First-principles data

rhombohedral Mo2Nb2C3 in R-3m, 2/2 SL by r2SCAN+SOC (remark: doubtful: it includes the strain energy of another functional's geometry) => formation energy -0.26 eV/atom
YLu in P-6m2, 3 + 3 superlattice by GGA-PBEsol => formation energy 0.01 eV/atom
Cu2GeS3 in Imm2 by TM => density of states N(E) averaged over approximately E_F ± 0.4 eV 0.125 states/eV per atom
alpha-tantalum hemicarbide in P-3m1 by r²SCAN => volume per atom 13.8 Å^3/atom; vs experimental value: volume = 13.77 Å³/atom (293 K, diffraction)
triclinic ordered ZnPbP0.5Sb0.5Bi in P1 by PET-OMat-S (machine-learned potential) => G_VRH 13.85 GPa, VRH Young's modulus 36.85 GPa, highest zone-center phonon frequency of the computed cell 314.2 cm-1, Voigt-Reuss-Hill Poisson ratio ν_VRH 0.330, polycrystalline P-wave velocity 2.789 km s⁻¹, isotropic aggregate V_S 1.404 km s⁻¹
trigonal MoCs2I3Br3 in P3m1, 1/1 SL by r²SCAN => formation energy -1.30 eV/atom
rhombohedral Ag2AuPt in R-3m, 1/1 SL by r²SCAN => calculated bandgap energy 0.00 eV
cubic perovskite NbBaO3 by LDA => calculated bandgap energy 0.00 eV
orthorhombic Au3Mg in Pmmn by HSE => density of states N(E) averaged over approximately E_F ± 0.4 eV 0.233 states/eV per atom
orthorhombic GaNi4Sr2Ge in Pmm2, 1/1 SL by r²SCAN => volume per atom 19.2 Å^3/atom
In2Ga2AsPSb2 in P2, 1 + 1 superlattice by r²SCAN => R(589 nm) 35.16 %, optical constant n at 589 nm 3.684, extinction coefficient k at 589 nm 0.887, optical constant n at 193 nm 1.037, extinction coefficient k at 193 nm 2.400
tetragonal AgMgP in P4/nmm by mTASK => calculated bandgap energy 0.79 eV
VPdPt in Pmmm, 1 + 1 superlattice by GGA-PBEsol => incompressibility 252 GPa
tetragonal Al2NbTi in P4/mmm, 3/3 SL by GGA-PBEsol => single-crystal elastic constant C11 275.0 GPa, single-crystal elastic constant C12 55.56 GPa, single-crystal elastic constant C13 93.58 GPa, single-crystal elastic constant C33 208.1 GPa, single-crystal elastic constant C44 117.8 GPa
ZrSe2 in R3m by rVV10 => volume per atom 25.9 Å^3/atom
C11b AlCr2 in I4/mmm by AM05 => volume per atom 12.2 Å^3/atom